| Formula | Symmetry | Case | experiment | Method | Remark | Result |
|---|---|---|---|---|---|---|
| antifluorite Li2Te | Fm-3m | - | - | GW (G₀W₀@PBE) | - | computed band gap 3.7 eV |
| monoclinic AlBNP | Cm, no. 8 | -0.5% uniaxial strain along [001] | - | PBEsol | - | density of states within about 0.2 eV of the Fermi level 0.129 states/eV per atom; energy relative to the unstrained cell 0.220 meV/atom; uniaxial stress, positive in tension -1.095 GPa |
| orthorhombic GaIn2P3 | Cmcm, no. 63 | - | - | PBEsol | - | density 4.744 g/cm³; mean distance to the nearest neighbour 2.443 Å; lattice constant a 4.279 Å; lattice constant b 22.40 Å; lattice constant c 5.730 Å; mean distance from the P site to its 3 nearest neighbours 2.482 Å |
| orthorhombic Mo2STe3 | Imm2, no. 44 | +0.5% biaxial strain in the (010) plane | - | rev-vdW-DF2 | - | volume 24 Å³ per atom |
| BaCoV3O10 | P-1 | - | - | PBE+U | - | volume 14 Å³ per atom |
| orthorhombic Ru3Co | Pmm2, no. 25 | - | - | LAK | doubtful | volume 14 Å³ per atom |
| tetragonal TaCo2Al | P4/mmm, no. 123 | - | - | LDA | - | density of states within about 0.2 eV of the Fermi level 0.749 states/eV per atom; mean Fermi velocity 3.593 10⁵ m/s |
| hexagonal CaCu5 | P6/mmm, no. 191 | - | - | PET-OMat-S (machine-learned potential) | - | volume 15 Å³ per atom |
| RhNiCuAl | P4mm | - | - | PBEsol | - | density of states within about 0.2 eV of the Fermi level 0.728 states/eV per atom |
| tetragonal Ge4Sn | I-4m2, no. 119 | - | - | PET-MAD-S 1.6 (machine-learned potential) | - | bulk modulus 55 GPa |
| rhombohedral Ni3Al4 | R-3m, no. 166 | - | - | LAK | - | density of states within about 0.2 eV of the Fermi level 0.545 states/eV per atom |
| rhombohedral Ir4GeSi3 | R3, no. 146 | - | - | MACE-MPA-0 (machine-learned potential) | - | lowest optical phonon at the zone centre (negative if imaginary) 94.63 cm⁻¹ |
| HfZrSiPd | Pm | - | - | rev-vdW-DF2 | - | density of states within about 0.2 eV of the Fermi level 0.719 states/eV per atom |
| cubic hafnium silicate | F-43m, no. 216 | - | HfSiO4 (I41/amd): highest zone-centre phonon 1018 cm⁻¹ (Raman spectroscopy) | PBEsol | without LO-TO splitting | highest zone-center phonon frequency 1071 cm⁻¹ |
| cubic germanium telluride | Fm-3m, no. 225 | - | volume 27.27 Å³/atom (diffraction) | optB88-vdW | - | volume 27 Å³ per atom |
| chalcopyrite MgSiP2 | I-42d | -1.5% biaxial strain in the (001) plane | unstrained MgSiP2 (I-42d): electronic permittivity 7.622 (single crystal, along c, ellipsometry) | PBE | - | lowest optical phonon at the zone centre (negative if imaginary) 118.0 cm⁻¹; mean electronic relative permittivity 8.567; long-wavelength refractive index (mean over directions) 2.927 |
| hexagonal TaNi6Ge3Si3 | P-6m2, no. 187 | - | - | PBEsol | - | density 8.685 g/cm³; mean distance to the nearest neighbour 2.399 Å; lattice constant a 4.912 Å; lattice constant c 7.642 Å; mean distance from the Ta site to its 20 nearest neighbours 2.969 Å |
| monoclinic Sr4ScNbSe8 | C2/m, no. 12 | - | - | AM05 | - | computed band gap 0.0 eV |
| WMoN2 | Pmm2 | +1.5% uniaxial strain along [010] | - | PBEsol | - | density of states within about 0.2 eV of the Fermi level 0.516 states/eV per atom; mean Fermi velocity 5.474 10⁵ m/s; energy relative to the unstrained cell 4.215 meV/atom; uniaxial stress, positive in tension 9.426 GPa |
| BaCaTi2O6 | P4/mmm | +1.5% biaxial strain in the (001) plane | - | CHGNet 0.3.0+D3(BJ) (machine-learned potential) | - | energy relative to the unstrained cell 5.357 meV/atom; mean in-plane stress, positive in tension 4.512 GPa |
| orthorhombic AlVO2Se2 | Cmmm, no. 65 | - | - | TPSS | - | density of states within about 0.2 eV of the Fermi level 0.508 states/eV per atom; spin polarisation near the Fermi level 61.58 %; largest spin moment on one atom 1.516 μB |
| tetragonal scandium tantalate | P-4m2, no. 115 | - | - | MS2 | doubtful | mean electron effective mass 0.68 electron masses |
| hexagonal In2SeS | P-6m2, no. 187 | - | - | LDA | doubtful: the gap is so narrow that the bands may be inverted | mean electron effective mass 0.07 electron masses |
| orthorhombic WMo | Cmmm, no. 65 | +4.5% biaxial strain in the (010) plane | - | CHGNet 0.3.0 (machine-learned potential) | - | energy relative to the unstrained cell 50.34 meV/atom; mean in-plane stress, positive in tension 9.903 GPa |